We ran DFT (PBEsol) on Cd2Zn5Te7 (#160) (biaxially strained by -0.5% in the (0001) plane) and found that its average volume per atom is 29 Å3/atom.
We ran GFN1-xTB (tight binding) on CV2 (#164) and found that its average volume per atom is 11 Å3/atom. In the lab, CV2 (Pbcn) shows a volume of 10.99 Å³/atom (diffraction).
We ran rVV10 on C2H8ZnN2O4Te2 (P21/c) (at 8 GPa) (remark: doubtful: the cell isn't fully relaxed) and found that its average volume per atom is 11 Å3/atom.
When Rb2KHoF6 (I4/m) is calculated with SevenNet-l3i5 (machine-learned potential), the average volume per atom is 21 Å3/atom.
We ran r2SCAN meta-GGA on RbRaF6 (P-3) and found that its average volume per atom is 17 Å3/atom.
We ran SCAN on antifluorite magnesium germanide (biaxially strained by -1% in the (111) plane) and found that its average volume per atom is 21 Å3/atom.
We ran r2SCAN meta-GGA on SrNiPt3S5O3 (Cm) and found that its average volume per atom is 20 Å3/atom.
When HfNi2Zn (#123) is calculated with r2SCAN meta-GGA, the average volume per atom is 14 Å3/atom.
When CrNbN2 (#8) is calculated with r2SCAN meta-GGA, the average volume per atom is 10 Å3/atom.
We ran HSE06 hybrid DFT on TiRu6Si5 (#65) and found that its average volume per atom is 12 Å3/atom.
When Ag3CuSe2 (#155) (biaxially strained by -0.5% in the (11-20) plane) is calculated with r2SCAN meta-GGA, the average volume per atom is 21 Å3/atom.
We ran r2SCAN meta-GGA on antiperovskite Sr3SnO (#221) (biaxially strained by -3% in the (001) plane) and found that its average volume per atom is 26 Å3/atom.
When MoAu5 (P2/m) is calculated with EAM (force field), the average volume per atom is 17 Å3/atom.
When Nb3Al4 (#71) is calculated with SevenNet-0 (machine-learned potential) (remark: doubtful: it relaxed to a cell whose proportions differ from the given one's by over 8%), the average volume per atom is 17 Å3/atom.
We ran r2SCAN meta-GGA on MgHg5S2Te4 (#156) (biaxially strained by +1.2% in the (0001) plane) and found that its average volume per atom is 32 Å3/atom.
We ran r2SCAN meta-GGA on Au2In4Sn (#107) and found that its average volume per atom is 23 Å3/atom.
We ran r2SCAN meta-GGA on Ta2Co (I4/mcm) (-1.6% uniaxial strain along [001]) and found that its average volume per atom is 15 Å3/atom. As measured, unstrained Ta2Co (I4/mcm) has a volume of 15.49 Å³/atom (diffraction).
We ran WC on CuSnSb2 (#122) and found that its average volume per atom is 30 Å3/atom.
We ran PET-MAD-S 1.6 (machine-learned potential) on Zn5HgSe3Te3 (#156) and found that its average volume per atom is 27 Å3/atom.
When Ca3Ti2O7 (#139) is calculated with r2SCAN meta-GGA, the average volume per atom is 12 Å3/atom.
When aluminum diboride (#191) (uniaxial strain ε = +2% along [1-100]) is calculated with HSE06 hybrid DFT, the average volume per atom is 9 Å3/atom.
We ran HSE06+D3 on α-tetrafluoromethane (at 4 GPa) (remark: doubtful: the pseudopotential, basis or grid may have caused an error) and found that its average volume per atom is 10 Å3/atom. Measurements on CF4 (C2/c) at ambient pressure find a volume of 13.32 Å³/atom (diffraction).
We ran HSE06 hybrid DFT on Cr3W2 (C2/m) and found that its average volume per atom is 13 Å3/atom.
When BaCdAg2Te2F2 (P4mm) is calculated with DFT-LDA, the average volume per atom is 21 Å3/atom.
We ran DFT-LDA on CsHfBr3 (#194) and found that its average volume per atom is 29 Å3/atom.
When ZrIr2Si3 (#139) is calculated with r2SCAN meta-GGA, the average volume per atom is 16 Å3/atom.
We ran DFT (PBEsol) on Ag3AuZn (#15) and found that its average volume per atom is 16 Å3/atom.
We ran r2SCAN meta-GGA on Co3Cu2 (#166) and found that its average volume per atom is 11 Å3/atom.
We ran r2SCAN meta-GGA on Mn3CoIn4 (#123) and found that its average volume per atom is 18 Å3/atom.
When Ta5WMn4 (#123) is calculated with r2SCAN meta-GGA, the average volume per atom is 15 Å3/atom.
We ran DFT (PBEsol) on ZrNb2SiC4 (P3m1) and found that its average volume per atom is 14 Å3/atom.
We ran r²SCAN+D3(BJ) on CH6N4O4 (P21/c) and found that its average volume per atom is 9 Å3/atom. When it is measured, the volume is 9.09 Å³/atom (296 K, diffraction).